Simulation summary

Formula; Space group; System; Method; Remark; Result; experiment
TiW; Cmmm; -0.8% isotropic strain within the (010) plane; DFT (PBE); -; "lattice parameter along the a axis 3.148 Å; b-axis lattice constant 4.576 Å; lattice constant c 4.451 Å; mass density 12.00 g/cc; average nearest-neighbor distance 2.726 Å; shortest W–X distance (X in the first shell) 2.726 Å"; -
YTaO4; P-4m2; -; r2SCAN meta-GGA; doubtful; hole effective mass (harmonic mean over directions) 1.338 m_0; -
ZrTa2C3; C2/m; -; r2SCAN meta-GGA; -; "mass density 11.59 g/cc; average nearest-neighbor distance 2.253 Å"; -
C7Sn; P3m1; -; r2SCAN meta-GGA; -; volume per atom 7.9 Å3/atom; -
NaFeO2; R-3m; FM ordering; rSCAN; -; magnetization M 1.25 μB/atom; -
LaScBiAlO6; R3; -2.4% axial strain in the [1-100] direction; DFT (PBE); -; "strain energy per atom 4.633 meV per atom; longitudinal stress in uniaxial tension (+) or compression (−) -4.500 GPa"; -
zincblende AlAs; -; -3% isotropic strain within the (001) plane; GFN1-xTB (tight binding); -; "strain energy per atom 10.68 meV per atom; direction-averaged in-plane stress σip (positive for tension) -2.740 GPa"; -
YScInN3; P3m1; -; SevenNet-l3i5 (machine-learned potential); without LO-TO splitting; highest phonon wavenumber at q = 0 (without LO–TO splitting) 591 cm⁻¹; -
RuNiGeSi; Pmn2_1; -3% axial strain in the [100] direction; r2SCAN meta-GGA; -; volume per atom 13.2 Å3/atom; -
YBa2Cu3O7; Pmmm; +3% uniaxial strain along [100]; MACE-MPA-0 (machine-learned potential); -; "strain energy per atom 5.498 meV per atom; longitudinal stress in uniaxial tension (+) or compression (−) 4.237 GPa"; -
AlBN2; P-3m1; at 4.5 GPa; HSE06@PBE; -; calculated electronic band gap 2.89 eV; -
Ge5Si11; Pm; -1% isotropic strain within the (001) plane; PBE+rVV10L; -; calculated electronic band gap 0.31 eV; -
LiSn2As2; R-3m; -; PET-MAD-S 1.6 (machine-learned potential); without LO-TO splitting; highest phonon wavenumber at q = 0 (without LO–TO splitting) 231 cm⁻¹; -
rutile-type FeF2; -; -; r2SCAN meta-GGA; not the ground state; largest on-site spin moment 3.629 μ_B; ordered moment 4.05 μB (rutile, powder, for Fe, neutron diffraction)
PtNiGeSi; Pm; -2.4% isotropic strain within the (001) plane; AM05; -; electronic DOS in a window of about ±0.2 eV centered on the Fermi energy 0.381 states/eV per atom; -
FeAl; Pm-3m; +2% uniaxial strain along [001], other dimensions held; DFT (PBEsol); -; "electronic DOS in a window of about ±0.2 eV centered on the Fermi energy 1.101 states/eV per atom; Fermi velocity averaged over the Fermi surface 3.095 10⁵ m/s; spin polarisation near the Fermi level -74.05 %; largest on-site spin moment 0.742 μ_B; strain energy per atom 3.912 meV per atom; longitudinal stress in uniaxial tension (+) or compression (−) 5.309 GPa"; unstrained FeAl (Pm-3m): ordered moment 0 μB (for Fe)
CaSrTi2O6; Pmm2; +1.5% axial strain in the [100] direction; r²SCANh; -; calculated electronic band gap 3.27 eV; -
TaNbO5; P2/m; -1% biaxial strain in the (100) plane; SevenNet-0 (machine-learned potential); -; volume per atom 12.7 Å3/atom; -
cubic SrTiO3; Pm-3m; at 1.5 GPa; TASK; -; conduction-band effective mass 0.64 m_0; SrTiO3 (Pm-3m): electron mass 1.8 mₑ (roughly, a density-of-states mass, at light doping, below 9 K, from the electronic specific heat, on Nb-doped single crystals)
La3YAl4O12; Im-3m; pressurized to 3 GPa; HSE06@PBE; -; calculated direct gap Eg,dir 5.196 eV; -
PdPtNi6; Pmm2; spins alternating (100) planes; DFT (PBEsol); -; magnetization M 0.01 μB/atom; -
MnFe2Co3; Pmmm; -; DFT (PBEsol); doubtful; "electronic DOS in a window of about ±0.2 eV centered on the Fermi energy 1.489 states/eV per atom; spin polarisation near the Fermi level 4.87 %; largest on-site spin moment 2.008 μ_B"; -
CoPd; P-6m2; -; DFT (PBEsol); -; magnetization M 1.10 μB/atom; CoPd (phase not stated): saturation moment per atom 1.16 μB
MgZnO2; P3m1; +1% isotropic strain within the (11-20) plane; DFT (PBEsol); -; "minimum optical phonon frequency ω_min at the Γ point (imaginary modes negative) 129.3 cm⁻¹; ⟨ε∞⟩ 3.818"; -